| crystal | space group | case | theory | remark | result | observed |
|---|---|---|---|---|---|---|
| Hf4Se3Te5 | - | sheet, +1.5% biaxial strain in its plane | r2SCAN | - | elastic strain energy 4.276 meV/atom; mean in-plane stress (σ_xx + σ_yy)/2 (negative in compression) 1.071 N/m | - |
| CsO₄Rb₂Re | P4̄2₁m | - | vdW-DF2 | - | orientationally averaged effective hole mass (harmonic average) 4.216 mₑ | - |
| C3S8 | P-1 | at 3 GPa | HSE06+D3(BJ) | - | theoretical E_g^dir 2.325 eV | - |
| Pd6CdSb | P4/mmm | on the lattice of Pd6InSb | r2SCAN | - | mean NN distance 2.821 Å; ⟨d⟩ from the Cd site to its 12 NNs 2.843 Å | - |
| Al₅As₄Bi₃In₂ | R3m | - | r2SCAN | - | mean atomic volume 28.2 Å³/atom | - |
| Al₂MgO₄ spinel | Fd3̄m | -1.5% uniaxial strain parallel to [111] | PBEsol | - | median of the optical transition energies 12.57 eV; elastic strain energy 2.434 meV/atom; uniaxial stress (tension positive) -5.187 GPa | - |
| GeMg₂ | P4/nmm | - | r2SCAN | - | density of states N(E) averaged over approximately E_F ± 0.2 eV 0.254 states/eV per atom; relative energy E_rel (reference: Fm3̄m structure) 128.3 meV/atom | - |
| Br₃Cl₃Fr₂Ni₂ | R3̄m | - | r2SCAN | - | net magnetization 0.40 μ_B/atom | - |
| RuCu4Al2 | I4mm | - | HSE06 | - | theoretical E_gap 0.00 eV | - |
| PbPt₂Sn | Fdd2 | - | MACE-MPA-0 (machine-learned potential) | - | E_form -0.42 eV/atom | - |
| NiPtSi₄Zr₂ | Cmc2₁ | +1.5% equibiaxial strain in (001) | PET-MAD-S 1.6 (machine-learned potential) | - | mean atomic volume 16.1 Å³/atom | - |
| Sn₂Ti | Fddd | - | HSEsol | - | density of states N(E) averaged over approximately E_F ± 0.4 eV 0.477 states/eV per atom | - |
| CaO₈Rb₂Se₂ | R3̄m | (0001) in-plane biaxial strain of -2.25%, no out-of-plane cell relaxation | DSH | - | theoretical E_g^dir 8.661 eV | - |
| O₃W | Pm3̄m | under 10 GPa pressure | LDA | - | mean atomic volume 13.1 Å³/atom | O3W (P21/c) at ambient pressure: volume = 13.22 Å³/atom (diffraction) |
| AlO | Imm2 | on the lattice of GaO | PBEsol | - | orientationally averaged effective hole mass (harmonic average) 1.310 mₑ; shear modulus (VRH average) 44.10 GPa; Young's modulus (Voigt–Reuss–Hill average) 113.5 GPa; Poisson's ratio ν_H in the Hill approximation 0.287; aggregate compressional wave velocity V_P 7.965 km s⁻¹ | - |
| CdGaSSb | R3m | - | CAM-B3LYP | - | theoretical E_g^dir 3.393 eV | - |
| CrPt5 | Cmmm | - | r2SCAN+rVV10 | - | density of states N(E) averaged over approximately E_F ± 0.2 eV 1.219 states/eV per atom; spin polarisation in the vicinity of the Fermi level 37.73 %; largest local magnetic moment (spin contribution) 3.051 μ_B | - |
| RbBrF6 | R-3m | - | LDA | - | incompressibility 34 GPa | - |
| CaLa₂O₆Pb | R3̄ | with the lattice vectors of CaLa₂GeO₆ | HSE06 | - | mean NN distance 2.119 Å; ⟨d⟩ from the Pb site to its 6 NNs 2.073 Å | - |
| CoAuAgSn2 | P3m1 | spins ferromagnetic | PBEsol | - | mean atomic volume 18.6 Å³/atom | - |
| ZnAl4As4S | R3m | - | HSE06 | - | mean atomic volume 22.4 Å³/atom | - |
| As₂Cd | I4₁22 | +2% equibiaxial strain in (110) | WC | - | mean atomic volume 25.6 Å³/atom | - |
| CoGaMnRu | R3m | - | r2SCAN | doubtful | density of states N(E) averaged over approximately E_F ± 0.4 eV 0.546 states/eV per atom; largest local magnetic moment (spin contribution) 3.372 μ_B | - |
| CdSbTe2Cl | C2/m | - | r2SCAN+D3(BJ)-ATM | - | E_form -0.52 eV/atom | - |
| Cd6Cu | R-3 | - | SevenNet-l3i5 (machine-learned potential) | - | second-order elastic constant C44 3.25 GPa; Poisson's ratio ν_H in the Hill approximation 0.436; aggregate compressional wave velocity V_P 2.572 km s⁻¹; transverse wave speed c_T in a polycrystalline solid 0.868 km s⁻¹; Debye temperature from elastic constants 107.1 K | - |
| CrCu₇ | Fm3̄m | - | r2SCAN | - | E_form 0.09 eV/atom | - |
| L12 FePt₃ | Pm3̄m | - | LDA | not the ground state | μ_orb of the most magnetic element 0.114 μ_B | - |
| AlNbO₆Pb₂ | Fm3̄m | - | BEEF-vdW | - | orientationally averaged effective hole mass (harmonic average) 0.480 mₑ; shear modulus (VRH average) 86.89 GPa; Young's modulus (Voigt–Reuss–Hill average) 222.1 GPa; second-order elastic constant C11 250.5 GPa; second-order elastic constant C12 124.8 GPa | - |
| Ta₅Ti₂ | R3̄m | +2% uniaxial strain parallel to [112̄0] | PBEsol | - | mean atomic volume 17.4 Å³/atom | - |
| Au₄Ca₅Mg | P4/mmm | +1.2% uniaxial strain parallel to [001] | SevenNet-0 (machine-learned potential) | - | mean atomic volume 25.8 Å³/atom | - |
| Cr₄GaZn | P4/nmm | - | PBEsol | not the ground state; doubtful | wavenumber of the lowest-lying optical phonon at the Brillouin zone centre (negative if imaginary) -221.2 cm⁻¹ | - |
| Cu₂Ir₄TiZr | P4/mmm | -1% equibiaxial strain in (100) | MACE-MPA-0 (machine-learned potential) | - | elastic strain energy 3.431 meV/atom; average in-plane normal stress (+ tensile, − compressive) -3.829 GPa | - |